{"compound": "Ti2MoCo2Si3", "space_group": "Cmcm", "method": "r2SCAN", "volume [Å³ per atom]": 13}
{"compound": "TiWNi2 intermetallic", "space_group": "P4/mmm, no. 123", "method": "SevenNet-l3i5 (machine-learned potential)", "volume [Å³ per atom]": 13}
{"compound": "TiCu2LiNaSe4", "space_group": "P-42m, no. 111", "method": "r2SCAN", "volume [Å³ per atom]": 24}
{"compound": "In2AlGaN4", "space_group": "Pm", "method": "LDA", "volume [Å³ per atom]": 13}
{"compound": "wurtzite magnesium oxide", "method": "SevenNet-l3i5 (machine-learned potential)", "volume [Å³ per atom]": 12, "lab value": "MgO (Fm-3m): volume = 9.34 Å³/atom (diffraction)"}
{"compound": "sodium tetrabromogallate (NaGaBr4)", "space_group": "Cmcm, no. 63", "method": "LDA", "volume [Å³ per atom]": 31}
{"compound": "YSc2F9", "space_group": "P-3m1", "method": "PBE", "volume [Å³ per atom]": 18}
{"compound": "Co2FeAl intermetallic", "space_group": "P4/mmm, no. 123", "method": "PBE", "volume [Å³ per atom]": 12}
{"compound": "Hf3C2N", "space_group": "I4/mmm, no. 139", "method": "PBEsol", "volume [Å³ per atom]": 12}
{"compound": "rock-salt CsH", "space_group": "Fm-3m", "method": "PBEsol", "volume [Å³ per atom]": 31, "lab value": "volume = 32.40 Å³/atom (diffraction)"}
{"compound": "MnCoNi intermetallic", "space_group": "P3m1, no. 156", "method": "MEAM (force field)", "volume [Å³ per atom]": 11}
{"compound": "Hf5C2N3", "space_group": "R-3m, no. 166", "method": "PBE", "volume [Å³ per atom]": 12}